{"formula": "In4B2Sb3As3", "sg": "P-4m2", "xc": "r²SCAN", "enthalpy of formation [eV per atom]": 0.1}
{"formula": "SnNbZrS6", "sg": "Cm", "xc": "r²SCAN+D3(BJ)", "enthalpy of formation [eV per atom]": -1.2}
{"formula": "C18H19Br2FeN6O3S2", "sg": "Cc", "xc": "HSE", "remark": "doubtful: it includes the strain energy of another functional's geometry", "enthalpy of formation [eV per atom]": -0.2}
{"formula": "B2 HfNi", "sg": "Pm-3m", "xc": "RPA@r²SCAN", "remark": "doubtful: it includes the strain energy of another functional's geometry", "enthalpy of formation [eV per atom]": -0.4, "lab value": "HfNi (Cmcm): formation enthalpy -96.7 kJ/mol (by direct synthesis calorimetry)"}